DFT results

AuGa₂ intermetallic, (111) slab, ~14 Å thick / DFT-PBEsol / work function φ: 4.27 eV
ruthenium cobalt silicide RuCoSi₂ [P2₁], (100) face, slab thickness = 13.7 Å / DFT-PBEsol / work function φ: 4.53 eV
YAlSi [Cmcm], (100) surface, 8.0 Å film / DFT-r2SCAN / work function φ: 3.54 eV
ZrSeTe, Y_{Zr} in a sheet, Y doping level: 25% / DFT-PBEsol / work function φ: 5.46 eV
AgAuPdSn intermetallic [Pmn2₁], (100) face, slab thickness = 4.7 Å / AM05 / work function φ: 4.44 eV
NiAs-type NiBi(10-10) slab [P6₃/mmc], slab thickness = 14.2 Å / DFT-r2SCAN / work function φ: 4.24 eV
zirconium carbide ZrC, (110) slab, ~8 Å thick / DFT-PBE / work function φ: 3.48 eV
FeSi-type RhSn(001) slab, slab thickness = 7.6 Å / DFT (LDA) / work function φ: 4.70 eV
tantalum niobium nitride Ta₅NbN₆ [P-62m], (10-10) face, slab thickness = 13.5 Å / DFT-PBEsol / work function φ: 4.67 eV
pyrite-type PdSe₂(001) slab, slab thickness = 12.5 Å / rev-vdW-DF2 / work function φ: 5.09 eV; vs experiment: PdSe2 (puckered pentagonal layered, Pbca): work function 4.88 eV (film, 20 layers, Kelvin probe force microscopy)
copper telluride CuTe, nanosheet / DFT (LDA) / work function φ: 4.53 eV
α-Zr [P63/mmc], (11-20) surface, 9.6 Å film / DFT-PBEsol / work function φ: 3.18 eV; vs experiment: Zr (P63/mmc): work function 4.05 eV (photoelectric measurement)
rhenium antimonide ReSb₄ [P-1], (010) face, slab thickness = 19.4 Å / DFT-PBEsol / work function φ: 4.52 eV
molybdenum rhenium sulfide MoReS₄ [Cc], nanosheet, 1-layer / DFT (LDA) / work function φ: 4.57 eV
niobium carbide Nb₂C, (10-10) slab, thickness ~8 Å, W replacing the outermost Nb atoms / DFT-PBEsol / work function φ: 4.14 eV
nickel silicide NiSi, (001) slab, thickness ~9 Å, Ir replacing the outermost Ni atoms / DFT-PBE / work function φ: 4.80 eV